DFT results

[SevenNet-l3i5 (machine-learned potential)] PbGe3 [P-4m2]: lowest optical phonon at the zone centre (negative if imaginary) = 51.07 cm⁻¹
[vdW-DF-C09] Ba2NbPbO6 [P4/mmm]: energy of formation = -2.65 eV/atom
[vdW-DF2] SrCuN [P63/mmc] (remark: without LO-TO splitting): top optical phonon = 248 cm-1
[DFT (PBE)] Hg2SnSe2Te [I4/mmm]: density of states within about 0.2 eV of the Fermi level = 0.289 states/eV per atom
[DFT-LDA] Sb2Te3 [R-3m], (0001) biaxial strain, ε = +1.5% (remark: without LO-TO splitting): top optical phonon = 161 cm-1; vs expt.: unstrained Sb2Te3 (R-3m): highest zone-centre phonon 166.4 cm⁻¹ (Raman)
[RPBE] Ni4PtSi3 [R3]: volume = 12.4 Å³/atom
[DFT (PBEsol)] Cs2Pb2Br5I [Cmmm], +1.6% biaxial strain in the (010) plane: calculated band gap = 1.51 eV
[HSEsol] ScNbO4 [Cmmm]: calculated band gap = 3.50 eV; vs expt.: ScNbO4 (monoclinic wolframite-type, P2/c): band gap 4.8 eV (powder, UV-vis diffuse reflectance)
[DFT (PBE)] Cr3Au9B5 [Amm2]: volume = 14.4 Å³/atom
[DFT (PBEsol)] CoRu2Ni [P3m1]: density = 11.00 g/cm³, mean distance to the nearest neighbour = 2.489 Å, lattice constant a = 2.628 Å, lattice constant c = 8.075 Å, mean distance from the Ru site to its 12 nearest neighbours = 2.595 Å
[DFT (r2SCAN)] PbSnSSe [Amm2], pressure: 2 GPa: volume = 25.6 Å³/atom
[PBE+D3] SeO2 [Pmc21]: volume = 15.4 Å³/atom; vs expt.: SeO2 (P42/mbc): volume 14.75 Å³/atom (286 K, diffraction)
[GFN1-xTB (tight binding)] SnSi6Ge7 [R3], (0001) biaxial strain, ε = -0.8%: calculated band gap = 0.35 eV
[DFT (PBE)] Ti4IrAu3 [P4/mmm] (remark: doubtful: it includes the strain energy of another functional's geometry): energy of formation = -0.42 eV/atom
[DFT (PBE)] Cr2PAs [P-6m2], at 4.5 GPa: density of states within about 0.2 eV of the Fermi level = 0.702 states/eV per atom, spin polarisation near the Fermi level = 19.26 %, largest spin moment on one atom = 2.062 μB
[DFT (PBE)] HfWO5 [I4mm], on the lattice of TiWO5: calculated band gap = 1.67 eV
[PET-MAD-S 1.6 (machine-learned potential)] MgZnSe2 [P-4m2], +0.5% biaxial strain in the (100) plane: volume = 24.6 Å³/atom
[DFT (r2SCAN)] quartz-type GeO2: energy relative to the P3221 structure = 0.00 meV/atom
[optB88-vdW] Ru5Co3Al8 [Pmmm], applied [010]–[001] shear of +3.38%: density of states within about 0.4 eV of the Fermi level = 0.592 states/eV per atom
[HSE06@PBE] Cd2ZnTe3 [I-4m2], pressure: 1 GPa: calculated band gap = 1.70 eV
[LAK] HfTiSi2 [Pmmm]: density of states within about 0.2 eV of the Fermi level = 0.429 states/eV per atom
[GW (G₀W₀@PBE)] Sr2HfPbO6 [Fm-3m]: calculated smallest direct gap = 3.731 eV
[GW (G₀W₀@PBEsol)] Mg2ZnO3 [I4/mmm]: calculated smallest direct gap = 5.343 eV
[PET-MAD-S 1.6 (machine-learned potential)] Li8SiGeO8 [Amm2], +1% axial strain along [010] at fixed cross-section: energy relative to the unstrained cell = 0.494 meV/atom, uniaxial stress, positive in tension = 1.700 GPa